DFT results

formula, space group, system, method, remark, result, expt.
Zr2Fe3Ga, P63/mmc, -, LDA, -, electronic DOS in a window of about ±0.4 eV centered on the Fermi energy 0.781 states/eV per atom; spin polarization P close to the Fermi level 1.04 %; highest spin magnetic moment among all atomic sites 1.364 μ_B, -
monoclinic GeSi3O8, "P2/m, no. 10", "biaxial ε∥ = -1%, (001) plane", HSE06@PBE, -, theoretical Eg (direct) 5.718 eV, -
trigonal GeBi2Sb2Te7, "P3m1, no. 156", "biaxial ε∥ = +1%, (0001) plane", rev-vdW-DF2, -, unit-cell parameter a 4.391 Å; c-axis length 23.56 Å; density ρ 6.871 g/cm3; mean NN distance 3.065 Å; min. Sb–1NN distance 3.042 Å; distance from Sb to its farthest first-shell neighbor 3.209 Å, -
monoclinic Al7InP5As3, "Cm, no. 8", -, HSE06@PBE, -, theoretical Eg (direct) 2.342 eV, -
trigonal Mo2W2S7Se, "P3m1, no. 156", "biaxial ε∥ = -1%, (0001) plane", HSE06@PBE, -, theoretical VBM–CBM gap 1.17 eV, -
tetragonal Ba2S3, "I4_1md, no. 109", "under uniaxial strain of +4.5% in the [001] direction, other dimensions fixed", GLLB-SC, doubtful, me* 0.70 m_0, -
trigonal AlGaAsSb, "P3m1, no. 156", "biaxial ε∥ = -1%, (0001) plane", PET-MAD-S 1.6 (machine-learned potential), -, min. optical phonon freq. at Γ (imag. as negative) 57.54 cm-1, -
rhombohedral Mg2SbBr, "R-3m, no. 166", -, GGA-PBE, -, theoretical VBM–CBM gap 0.00 eV, -
rhombohedral Zr3Ge3N8, "R3, no. 146", -, PET-OMat-S (machine-learned potential), -, formation enthalpy -0.66 eV atom⁻¹, -
VS2, -, sheet, GGA-PBE, -, highest spin magnetic moment among all atomic sites 0.906 μ_B, -
monoclinic Hg5MgS3Se3, "Pm, no. 6", -, MACE-MPA-0 (machine-learned potential), -, formation enthalpy -0.35 eV atom⁻¹, -
rhombohedral B5P3As2, "R3m, no. 160", "biaxial ε∥ = +2%, (0001) plane", MACE-MPA-0 (machine-learned potential), -, energy difference ΔE with respect to the unstrained lattice 11.33 meV atom⁻¹; average in-plane stress (tensile positive) 7.001 GPa, -
trigonal Sn4WS10, "P-3m1, no. 164", -, rVV10, -, electronic DOS in a window of about ±0.4 eV centered on the Fermi energy 0.192 states/eV per atom, -
orthorhombic Ti2ZrHfO8, "C222, no. 21", "biaxial ε∥ = -1.5%, (001) plane", GGA-PBEsol, -, unit-cell parameter a 5.409 Å; b-axis lattice constant 9.934 Å; c-axis length 5.589 Å; density ρ 5.457 g/cm3; mean NN distance 1.971 Å; min. Ti–1NN distance 1.953 Å, -
tetragonal RuTiBa2O6, "P4/mmm, no. 123", "biaxial ε∥ = -2%, (001) plane", GGA-PBEsol, -, lattice strain perpendicular to the (001) planes 1.445 %, -
LuYSc2O6, Imm2, -, GGA-PBEsol, -, formation enthalpy -3.54 eV atom⁻¹, -
orthorhombic germanium monoxide (GeO), "Cmce, no. 64", -, rVV10, -, orientationally averaged effective hole mass (harmonic average) 1.393 m_0, -
monoclinic AlGaO3, "Cm, no. 8", "biaxial ε∥ = +1.5%, (001) plane", GGA-PBEsol, -, average volume per atom 10.2 A^3/atom, -
orthorhombic boron nitride (BN), "Fmm2, no. 42", -, GW (G0W0@PBE), -, theoretical Eg (direct) 6.235 eV, "BN (hexagonal (layered), P63/mmc): smallest direct gap = 6.42 eV (film, 300 K, photocurrent excitation spectroscopy)"
orthorhombic Ge2ZrSiO6, "Pmm2, no. 25", -, PET-OMat-S (machine-learned potential), -, average volume per atom 12.8 A^3/atom, -
rhombohedral CaSrO2, "R-3m, no. 166", pressurized to 4 GPa, r²SCAN, without LO-TO splitting, highest-frequency Γ mode without LO–TO splitting 476 cm-1, -
Sr4CuCoN4, C2/m, -, r²SCAN, -, min. Co–1NN distance 1.669 Å; distance from Co to its farthest first-shell neighbor 1.669 Å, -
monoclinic hafnium trisulfide (HfS3), "P2_1/m, no. 11", uniaxial strain ε = -3% along [001], PBE+D3(BJ), -, unit-cell parameter a 5.061 Å; b-axis lattice constant 3.587 Å; c-axis length 8.609 Å; density ρ 5.873 g/cm3; mean NN distance 2.329 Å; min. Hf–1NN distance 2.571 Å, "HfS3 (monoclinic ZrSe3-type, P21/m): a = 5.114, b = 3.608, c = 8.974 Å (powder XRD, on the paper's own axes); unstrained HfS3 (P21/m): density = 5.7 g/cm³"
Cd3SeTe2, Imm2, -, LDA, -, Debye characteristic temperature from elastic data 167.9 K, -